First-principles data

Formula & Space group & Case & measured & Method & Remark & Maximum spin magnetic moment on a single atom [μ_B] \\
\hline
NaFe3F10 & I-42m & - & - & DFT (r2SCAN) & - & 4.280 \\
PbRuO3 & Pm-3m & in the unit cell of BaRuO3 & - & hybrid DFT (HSE06) & - & 1.106 \\
Tl6MnO4 & P6_3mc & - & - & DFT (r2SCAN) & - & 4.350 \\
layered lithium chromium oxide & R-3m & - & ordered moment = 2.68 μB (for Cr, give or take 0.13) & DFT (PBE) & not the ground state & 2.734 \\
Sr3ZrMoO7 & I4mm & - & - & WC & doubtful & 0.400 \\
Na5MnF8 & C2/m & - & - & DFT (r2SCAN) & - & 3.750 \\
Cu2SeSO8 & Amm2 & - & - & DFT (PBEsol) & - & 0.641 \\
Bi2RuAlO6 & Fm-3m & - & - & DFT (PBE) & doubtful & 0.539 \\
MnCoF4 & Cmmm & +1.6% uniaxial strain along [100] & - & MS2 & - & 4.571 \\
Cu3MnF6 & R-3 & - & - & DFT (r2SCAN) & - & 4.620 \\
GdYBi2 & R-3m & - & - & DFT (r2SCAN) & - & 7.078 \\
GdInN2 & R-3m & +2% biaxial strain in the (0001) plane & - & DFT (r2SCAN) & - & 6.752 \\
manganese phosphorus trisulfide & C2/m & - & ordered moment = 4.43 μB (monoclinic layered, antiferromagnetic, for Mn, neutron powder diffraction) & LDA+U & - & 4.366 \\
CsNiHfF7 & Cmcm & - & - & PBE+U & - & 1.860 \\
Co8Ni4As4P & I4/m & - & - & DFT (PBE) & - & 0.010 \\
Mo2Co & Fm-3m & - & - & DFT (LDA) & not the ground state; doubtful & 0.000 \\
NaVW2O8 & P2/c & - & - & DFT (r2SCAN) & - & 1.790 \\
VSe2O6 & P2_1/c & - & - & PBE+U & - & 1.020 \\
NaLi3Fe4O8 & P-1 & - & - & DFT (r2SCAN) & - & 4.090 \\
CdCl2-type cobalt(II) chloride & - & +1.6% uniaxial strain parallel to [11-20] & unstrained CoCl2 (rhombohedral, R-3m): ordered moment = 3 μB (for Co, neutron diffraction) & LDA+U & - & 2.692 \\
FeZnTe2 & P-4m2 & - & - & WC & - & 3.101 \\
Li2MnVO5 & P4/nmm & - & - & DFT (r2SCAN) & - & 3.730 \\
Cr3B2Ge & P6_3/mmc & - & - & DFT (PBE) & - & 0.590 \\
Mo3VTe8 & P-6m2 & under biaxial strain of -1.5% in the (0001) plane & - & DFT (LDA) & - & 0.753 \\